{"compound": "CsH6AsC2Se2", "space_group": "C2/c, #15", "system": "Si substitutional on As, 1 of 4 replaced", "method": "HSEsol", "calculated widest gap near the Fermi level [eV]": 1.829, "calculated gap between filled and empty levels [eV]": 1.589, "net spin moment of the cell [μB]": 1, "largest spin moment on one atom [μB]": 0.301}
{"compound": "ordered AlAs0.25Sb0.75", "space_group": "I-42m, #121", "method": "LDA", "calculated widest gap near the Fermi level [eV]": 1.071, "calculated gap between filled and empty levels [eV]": 1.071}
{"compound": "LuO2", "space_group": "C2/m, #12", "method": "HSE06", "calculated widest gap near the Fermi level [eV]": 5.929, "calculated gap between filled and empty levels [eV]": 5.929}
{"compound": "BaMnS2O8", "space_group": "P321", "method": "HISS", "calculated widest gap near the Fermi level [eV]": 7.468, "calculated gap between filled and empty levels [eV]": 7.468, "largest spin moment on one atom [μB]": 4.500}
{"compound": "triclinic CuWO4", "system": "Re substitutional on Cu, 1 of 4 replaced", "method": "HSE06", "remark": "not the ground state; doubtful", "calculated widest gap near the Fermi level [eV]": 0.960, "observed": "undoped CuWO4 (triclinic, wolframite-related, P-1): band gap 2.3 eV (300 K, optical absorption)"}
{"compound": "Sr6ZrO8", "space_group": "Fm-3m, #225", "system": "S substitutional on O (6-fold site), dopant: S, 3.12%", "method": "DD-RSH-CAM", "calculated widest gap near the Fermi level [eV]": 6.342, "calculated gap between filled and empty levels [eV]": 6.342}
{"compound": "ordered Cd0.25Hg0.75Se0.25Te0.75", "space_group": "R3m, #160", "system": "As substitutional on Se, 1 of 4 replaced", "method": "HSE06", "calculated widest gap near the Fermi level [eV]": 0.214, "calculated gap between filled and empty levels [eV]": 0.000}
{"compound": "YInZnS3", "space_group": "Cmcm, #63", "method": "HSE06", "calculated widest gap near the Fermi level [eV]": 2.606, "calculated gap between filled and empty levels [eV]": 2.606}
{"compound": "cubic Zn3N2", "system": "Se substitutional on N (site 1 of 2), 1 of 16 replaced", "method": "HSE06", "calculated widest gap near the Fermi level [eV]": 0.700, "calculated gap between filled and empty levels [eV]": 0.000, "observed": "Zn3N2 (cubic anti-bixbyite, Ia-3): optical gap 1.31 eV (film, optical transmittance and reflectance)"}
{"compound": "In2SiO5", "space_group": "P-1", "method": "GW (G0W0@r2SCAN)", "calculated widest gap near the Fermi level [eV]": 4.387, "calculated gap between filled and empty levels [eV]": 4.387}
{"compound": "β-CuAlCl4", "system": "S substitutional on Cl (site 1 of 4), 1 of 16 replaced", "method": "HSE06", "calculated widest gap near the Fermi level [eV]": 3.067, "calculated gap between filled and empty levels [eV]": 1.426, "net spin moment of the cell [μB]": 1, "largest spin moment on one atom [μB]": 0.363, "observed": "undoped CuAlCl4 (P-42c): optical gap 4.3 eV (powder, diffuse reflectance edge)"}
{"compound": "Na6S2O9", "space_group": "I4/mmm, #139", "system": "Se substitutional on O (6-fold site), 1 of 18 replaced", "method": "r2SCAN", "calculated widest gap near the Fermi level [eV]": 3.292, "calculated gap between filled and empty levels [eV]": 3.292}
{"compound": "ordered In0.5Al0.5P", "space_group": "Pm, #6", "method": "LDA", "calculated widest gap near the Fermi level [eV]": 1.444, "calculated gap between filled and empty levels [eV]": 1.444, "observed": "In0.5Al0.5P (zincblende random alloy, F-43m): smallest direct gap 2.6 eV (film, low-temperature optical absorption)"}
{"compound": "K2SnSeTe", "space_group": "P-1, #2", "system": "P substitutional on Se, 1 of 6 replaced", "method": "DD-PBE0", "calculated widest gap near the Fermi level [eV]": 1.147, "calculated gap between filled and empty levels [eV]": 0.000}
{"compound": "ZnWO4", "space_group": "P2/c", "method": "PBEsol", "calculated widest gap near the Fermi level [eV]": 2.867, "calculated gap between filled and empty levels [eV]": 2.867}
{"compound": "YCuSe2", "space_group": "P21/c", "system": "Sr substituting for Y, 1 in 8", "method": "vdW-DF-C09", "calculated widest gap near the Fermi level [eV]": 1.013, "calculated gap between filled and empty levels [eV]": 0.000}
{"compound": "AgCd2AlTe4", "space_group": "I-42m", "system": "Bi substituting for Te, 1 in 16", "method": "rVV10", "calculated widest gap near the Fermi level [eV]": 0.376, "calculated gap between filled and empty levels [eV]": 0.000}
{"compound": "Mg6SnO8", "space_group": "Fm-3m, #225", "method": "DD-RSH-CAM", "calculated widest gap near the Fermi level [eV]": 7.607, "calculated gap between filled and empty levels [eV]": 7.607}
{"compound": "Ga2AlBAs4", "space_group": "P-42m", "system": "Ge substituting for Al, 1 in 8", "method": "PBEsol", "calculated widest gap near the Fermi level [eV]": 0.533, "calculated gap between filled and empty levels [eV]": 0.000}
{"compound": "InMnF3", "space_group": "P-1, #2", "method": "HSE06", "remark": "not the ground state", "calculated widest gap near the Fermi level [eV]": 2.912, "calculated gap between filled and empty levels [eV]": 2.912, "largest spin moment on one atom [μB]": 4.383}
{"compound": "Tl3BS3", "space_group": "P21/m, #11", "method": "rVV10", "calculated widest gap near the Fermi level [eV]": 1.003, "calculated gap between filled and empty levels [eV]": 1.003}
{"compound": "KInP", "space_group": "C2/m, #12", "method": "DSH", "calculated widest gap near the Fermi level [eV]": 1.437, "calculated gap between filled and empty levels [eV]": 1.437}
{"compound": "Mg2Cd6S3Se5", "space_group": "Cm", "method": "MS-B86bl", "calculated widest gap near the Fermi level [eV]": 1.379, "calculated gap between filled and empty levels [eV]": 1.379}
{"compound": "ferroelectric KDP (KH2PO4)", "system": "Si substitutional on P, 1 of 4 replaced", "method": "HSE06", "calculated widest gap near the Fermi level [eV]": 4.699, "calculated gap between filled and empty levels [eV]": 2.174, "net spin moment of the cell [μB]": 1, "largest spin moment on one atom [μB]": 0.405, "observed": "undoped KH2PO4 (tetragonal paraelectric, I-42d): band gap 7.6 eV"}